First-principles data

Mg$_{4}$NaAs$_{3}$ [R$\bar{3}$m, No. 166] was studied in optB86b-vdW, where its volume per atom equals 23.2 Å³/atom.
In experiments on NiMn (Pm-3m), the volume is 13.23 Å³/atom (diffraction). B2 NiMn [Pm-3m] was studied in HSE06, where its volume per atom equals 13.0 Å³/atom.
AuAgRb$_{2}$Se$_{2}$ [P$\bar{6}$m2, No. 187] was studied in PBEsol, where its volume per atom equals 28.7 Å³/atom.
Within SevenNet-0 (machine-learned potential), CsLuScF7 [Amm2] is found to have a volume per atom of 16.3 Å³/atom.
Within HSE06, GaHg$_{2}$AgSe$_{4}$ [I$\bar{4}$2m, No. 121] is found to have a volume per atom of 27.3 Å³/atom.
In$_{2}$Ti$_{6}$O [P$\bar{3}$m1, No. 164] was studied in HISS, where its volume per atom equals 15.8 Å³/atom.
Experiment gives Ga (Cmcm) a volume of 18.63 Å³/atom (220 K, diffraction). Ga [R-3m] was studied in HSE06, where its volume per atom equals 22.2 Å³/atom.
NiRuW$_{2}$ [Pmm2, No. 25] (uniaxial [001] strain of -1%) was studied in AM05, where its volume per atom equals 13.7 Å³/atom.
Within PBEsol, PbCd3Se2S2 [C2] is found to have a volume per atom of 28.2 Å³/atom.
Within r2SCAN, ZnBe$_{3}$S$_{2}$Se$_{2}$ [R3m, No. 160] is found to have a volume per atom of 17.1 Å³/atom.
Within HSE06, Sn$_{2}$TlRbCl$_{6}$ [R3, No. 146] is found to have a volume per atom of 36.3 Å³/atom.
Within PBEsol, KTlPb2Br6 [R3] is found to have a volume per atom of 37.3 Å³/atom.
AlB$_{2}$P$_{3}$ [P3m1, No. 156] (at 10 gigapascals) was studied in PET-MAD-S 1.6 (machine-learned potential), where its volume per atom equals 13.2 Å³/atom.
AlPd$_{2}$Sr [Pmmn, No. 59] was studied in PBEsol, where its volume per atom equals 21.6 Å³/atom.
Within PBEsol, ordered Si$_{0.5}$Ge$_{0.375}$Sn$_{0.125}$ [Cm, No. 8] (under biaxial strain of -2% in the (001) plane) is found to have a volume per atom of 22.7 Å³/atom.
Sb3AsS2Se4 [Cm] was studied in rVV10, where its volume per atom equals 26.3 Å³/atom.